Calculated properties

Formula, Symmetry, System, Theory, Remark, Result, observed
diamond cubic tin, -, -, GFN1-xTB (tight binding), -, GH 17.01 GPa; isotropic Young's modulus in the Voigt–Reuss–Hill (VRH) scheme 46.53 GPa; elastic constant C11 74.83 GPa; elastic constant C12 50.85 GPa; elastic constant C44 21.49 GPa; Poisson's ratio from the Hill-averaged bulk and shear moduli 0.368, "C11 = 69.1 GPa (α (diamond cubic)), C12 = 29 GPa (diamond), C44 = 36.2 GPa (semiconducting form); Sn (I41/amd): shear modulus = 18.4 GPa (cast); Sn (beta (white tin), I41/amd): Poisson's ratio = 0.33; Sn (body-centred tetragonal, I41/amd): Young's modulus = 55 GPa"
MoRu, "P-6m2, #187", on the lattice of RuIr, PBEsol, -, "density of states N(E) averaged over approximately EF ± 0.2 eV 0.878 states/eV per atom; mean Fermi speed 5.270 10⁵ m/s; free-carrier plasma energy averaged over all directions 7.678 eV; ħω_p,ab 8.000 eV; ħω_p,c 6.989 eV; (ρλ)_avg over directions 5.469 10⁻¹⁶ Ω m²", -
YGaN2, P-4m2, on the lattice of InGaN2, PET-MAD-S 1.6 (machine-learned potential), without LO-TO splitting, highest optical phonon frequency at Γ 689 1/cm, -
PtMnSb, "F-43m, #216", -, r2SCAN, -, lowest optical-branch frequency at the BZ center (negative for an imaginary mode) 162.4 1/cm, -
ordered Ge1.5Si1.5N4, "R3, #146", -, r2SCAN, -, computed Eg 3.79 eV, -
A15 AuTa3, "Pm-3n, #223", "+3% biaxial strain in the (110) plane, other dimensions held", SevenNet-0 (machine-learned potential), -, energy relative to the unstrained structure 41.36 meV/atom; average in-plane stress (tensile positive) 11.38 GPa, -
NbTaMgO6, "P-42_1m, #113", +3% biaxial strain in the (100) plane, r2SCAN, "doubtful: the k-points may have missed a band edge, or a crossing of bands", me* 1.71 mₑ, -
scheelite-type NaO4I, "I4_1/a, #88", at 12 GPa, PBE, -, lowest optical-branch frequency at the BZ center (negative for an imaginary mode) 102.9 1/cm; average ε∞ 3.859; directionally averaged long-wavelength refractive index 1.964, "NaO4I (I41/a) at ambient pressure: refractive index = 1.705 (powder, at 589 nm, in the basal plane, grain immersion in white light)"
Cu3Ti-type SnCu3, -, +3.6% biaxial strain in the (001) plane, PW91, -, density of states N(E) averaged over approximately EF ± 0.2 eV 0.252 states/eV per atom, -
CuIr, P-6m2, -, PBE, -, "mean Fermi speed 2.920 10⁵ m/s; free-carrier plasma energy averaged over all directions 6.090 eV; ħω_p,ab 6.868 eV; (ρλ)_avg over directions 6.599 10⁻¹⁶ Ω m²; ab-plane ρ × λ 5.876 10⁻¹⁶ Ω m²; ρ0 × λ (∥ c) 8.753 10⁻¹⁶ Ω m²", -
fcc palladium, -, -, PBEsol, -, bulk modulus B 217 GPa, bulk modulus = 180.8 GPa (fcc)
α-manganese telluride, "P6_3/mmc, #194", -1% biaxial strain in the (0001) plane, LDA, -, magnetization M 0.00 μB/atom, -
Sn3Ge2C, P3m1, "-3.6% biaxial strain in the (0001) plane, other dimensions held", rev-vdW-DF2, -, mean NN distance 2.355 Å; shortest Ge–X distance (X in the first shell) 1.909 Å; distance from Ge to its farthest first-shell neighbor 2.778 Å, -
ordered In0.5Al0.5P, "P-4m2, #115", +0.5% biaxial strain in the (001) plane, CHGNet 0.3.0+D3(BJ) (machine-learned potential), -, volume 22.3 Å³ per atom, -
2H-Si0.5Ge0.5, -, -, GW (G0W0@PBE), -, computed Eg 0.90 eV, "Si0.5Ge0.5 (alloy, amorphous): optical gap = 1.45 eV (film, hydrogenated a-Si,Ge:H, about 50 at.% Ge, glow discharge, Tauc plot)"
TaVO4, "I-4m2, #119", "-3% biaxial strain in the (110) plane, other dimensions held", PBE, -, magnetization M 0.32 μB/atom, -
Bi4Ni3, "C2/m, #12", +2% biaxial strain in the (001) plane, LDA, -, density of states N(E) averaged over approximately EF ± 0.2 eV 0.540 states/eV per atom, -
alpha-copper indium diselenide, -, -2% uniaxial strain along [001], PBE, -, energy relative to the unstrained structure 1.110 meV/atom; axial stress under uniaxial loading (tensile positive) -0.694 GPa, -
beta-AlGaO3, -, -2% biaxial strain in the (001) plane, PET-OMat-S (machine-learned potential), -, volume 10.1 Å³ per atom, -
MoCrB8, "C2/m, #12", -, PET-OMat-S (machine-learned potential), -, formation energy per atom -0.18 eV per atom, -
silver cobalt oxide (AgCoO2), "R-3m, #166", on the lattice of NaCoO2, HSEsol, "doubtful: the step to a band edge, which was taken from another method's bands, may not hold here", computed lowest direct band-gap energy E_dir 3.082 eV, -
ordered WGe0.2Si1.8, "Imm2, #44", -2.4% uniaxial strain along [010], PET-OMAD-S (machine-learned potential), -, energy relative to the unstrained structure 8.411 meV/atom; axial stress under uniaxial loading (tensile positive) -8.360 GPa, -
tetragonal calcium titanate, "I4/mcm, #140", -3% uniaxial strain along [110], r2SCAN, -, orientationally averaged effective hole mass (harmonic average) 0.675 mₑ; energy relative to the unstrained structure 10.45 meV/atom; axial stress under uniaxial loading (tensile positive) -9.810 GPa, -
defect chalcopyrite zinc indium telluride, -, +0.5% biaxial strain in the (001) plane, HSE06@PBE, -, computed Eg 1.66 eV, "unstrained ZnIn2Te4 (I-4): band gap = 1.4 eV (indirect, photoconductivity)"